Calculated properties

## Pd3Au [I4/mmm]
LAK results
cell volume per atom: 17.0 Å³/atom

## Mo2SSe2Te [P3m1]
rVV10 results
cell volume per atom: 21.7 Å³/atom

## Ru2AlGa [P4/mmm]
r²SCAN results
cell volume per atom: 13.4 Å³/atom

## CsI3 [R-3m]
HSE results
cell volume per atom: 50.6 Å³/atom
experimental value: CsI3 (Pnma): volume = 47.45 Å³/atom (diffraction)

## GeSi7 [I-42m], under biaxial strain of +3% in the (001) plane
PET-MAD-S 1.6 (machine-learned potential) results
cell volume per atom: 21.2 Å³/atom

## MgCdSe2 [I-42d]
HISS+SOC results
cell volume per atom: 27.3 Å³/atom

## AgCu2Ti [I-4m2]
LDA results
cell volume per atom: 13.4 Å³/atom

## Sn3PbGe8 [Cm]
r²SCAN results
cell volume per atom: 27.1 Å³/atom

## ScIn3Bi2O4 [Amm2]
LDA results
cell volume per atom: 18.0 Å³/atom

## Y2PdPtAu2Ag2 [C222]
GGA-PBEsol results
cell volume per atom: 18.1 Å³/atom

## RbVOBr3Cl [P1]
GGA-PBEsol results
cell volume per atom: 27.5 Å³/atom

## LaSn2Sb [P4/mmm]
PET-OMat-S (machine-learned potential) results
cell volume per atom: 28.2 Å³/atom

## NaAlSnO4 [I-4]
HSEsol results
cell volume per atom: 15.3 Å³/atom

## MgAgIn [F-43m]
r²SCAN results
cell volume per atom: 22.8 Å³/atom

## In3Ga2P3Sb2 [R3m]
HSE results
cell volume per atom: 27.0 Å³/atom

## AlB4N5 [I-4], under 6 GPa
GGA-PBEsol results
cell volume per atom: 6.6 Å³/atom

## PbSn5Se6 [C2/m]
HSE results
cell volume per atom: 27.4 Å³/atom

## HgAuBi2As2 [Pm]
AM05 results
cell volume per atom: 24.2 Å³/atom

## NaAgAlF6 [C2]
HSE results
cell volume per atom: 13.7 Å³/atom

## Hf3S4Se2 [P31m]
vdW-DF3-opt1 results
cell volume per atom: 22.7 Å³/atom

## Ca2GeTe3 [P-3m1]
PET-OMAD-S (machine-learned potential) results
cell volume per atom: 29.6 Å³/atom

## Na2HfWO6 [R-3]
HISS+SOC results
cell volume per atom: 11.8 Å³/atom

## RbAgMgCl4 [I4mm]
PET-OMat-S (machine-learned potential) results
cell volume per atom: 28.4 Å³/atom

## MnGa [P213], under 5 GPa
SOGGA results
cell volume per atom: 12.4 Å³/atom

## LiCa2AgBr6 [R3]
HSE results
cell volume per atom: 29.3 Å³/atom

## CsRbLiInH6 [P3m1], under biaxial strain of -1.6% in the (0001) plane
GGA-PBEsol results
cell volume per atom: 15.8 Å³/atom

## SrMgZn2Si2 [C2/m]
GGA-PBEsol results
cell volume per atom: 19.5 Å³/atom

## Au3Pd [P63/mmc]
EAM (force field) results
cell volume per atom: 16.4 Å³/atom

## LaW2Si2C [P4/mmm]
rev-vdW-DF2 results
cell volume per atom: 16.4 Å³/atom

## CuIn2AsSe2 [I-4m2], under biaxial strain of +3% in the (001) plane
r²SCAN results
cell volume per atom: 26.4 Å³/atom

## Eu2PdPtGe6 [Amm2]
MACE-MPA-0 (machine-learned potential) results
cell volume per atom: 20.8 Å³/atom

## half-Heusler ZrCoBi, -1% uniaxial strain parallel to [110]
AM05 results
cell volume per atom: 19.2 Å³/atom